Compound  Symmetry  System  Method  Remark  Result  measured
trigonal YScAlN3  P3m1  -  PBE  -  ΔE_f -1.5 eV/atom  -
Cu2InAlO4  Imm2  -  PBEsol  -  CBM effective mass 0.54 m_0  -
monoclinic MgZn3Te4  Cm  -  HSEsol  -  calculated VBM–CBM gap 2.1 eV  MgZn3Te4 (alloy, F-43m): band gap 2.4 eV (UV-vis-NIR transmittance)
tetragonal Ba4PbZr5O15  P4/mmm  -  r2SCAN  -  density 6.524 g/cm^3; mean NN distance 2.269 Å; unit cell dimension a 4.198 Å; lattice constant c 20.98 Å; ⟨d_NN⟩ (Zr site, 6-fold coordination) 2.099 Å  -
orthorhombic Nb3WO8  Cmmm  (010) biaxial strain, ε = -2%  PBEsol  -  calculated VBM–CBM gap 0.0 eV  -
cubic double perovskite barium magnesium tungstate  -  (001) biaxial strain, ε = +0.8%  optB88-vdW  -  cell volume per atom 14 Å^3/atom  unstrained Ba2MgWO6 (Fm-3m): volume 13.32 Å³/atom (diffraction)
Y2HfSiO7  Cm  -  PBEsol  -  density 5.218 g/cm^3; mean NN distance 1.851 Å; unit cell dimension a 6.774 Å; lattice parameter b 9.190 Å; lattice constant c 5.169 Å; interaxial angle β in the conventional cell 101.0 degrees  -
rhombohedral GaAl3O6  R-3  50% unlike-species pairs, R-3 ordering  PBEsol  -  ΔE_f -2.8 eV/atom  -
monoclinic LiCuAg6O4  C2  -  MACE-MPA-0+D3(BJ) (machine-learned potential)  without LO-TO splitting  maximum zone-center phonon frequency (no LO-TO splitting) 534 1/cm  -
PtAgCu2  R-3m  +0.8% uniaxial strain along [0001]  vdW-DF-C09  -  calculated VBM–CBM gap 0.0 eV  -
hexagonal TaSTe  P-6m2  -  LDA  -  D(E) averaged from about 0.2 eV below to about 0.2 eV above E_F 1.109 states/eV per atom  -
tetragonal Ba4Zr3SnO12  P4/mmm  -  rigid-ion Morse (force field)  -  cell volume per atom 15 Å^3/atom  -
orthorhombic TiO2 (titanium dioxide)  Pca21  pressurized to 8 GPa  PBE  -  cell volume per atom 9 Å^3/atom  TiO2 (P42/mnm) at ambient pressure: volume 10.41 Å³/atom (diffraction)
L10 FePd  P4/mmm  -  LDA  -  D(E) averaged from about 0.2 eV below to about 0.2 eV above E_F 0.635 states/eV per atom; mean Fermi velocity ⟨v_F⟩ 4.727 10⁵ m/s; electron spin polarization in an energy window around E_F -52.59 %; largest local spin magnetic moment μ_spin 2.725 Bohr magnetons  ordered moment 3.01 μB (for Fe, extrapolated from room temperature to 0 K, by neutron diffraction)
cristobalite-type aluminum phosphate  I-4  -  PET-MAD-S 1.6 (machine-learned potential)  -  elastic constant C44 20.13 GPa; Poisson's ratio (Hill) 0.169; longitudinal wave speed c_L in a polycrystal 5.317 km/s; shear sound speed (polycrystalline) 3.357 km/s; Debye temperature from elastic constants 441.4 K  AlPO4 (α-quartz type, P3121): Poisson's ratio 0.09 (298 K, Hill average from single-crystal constants, ultrasonic pulse), longitudinal speed of sound 5.29 km/s (298 K, Hill average from single-crystal constants, ultrasonic pulse), transverse speed of sound 3.55 km/s (298 K, Hill average from single-crystal constants, ultrasonic pulse), Debye temperature 492.5 K (298 K, from elastic constants, ultrasonic pulse)
Nb2MoVO8  Pm  +2% uniaxial strain along [100], other dimensions held  PBEsol  -  total magnetic moment per atom 0.1 μB per atom  -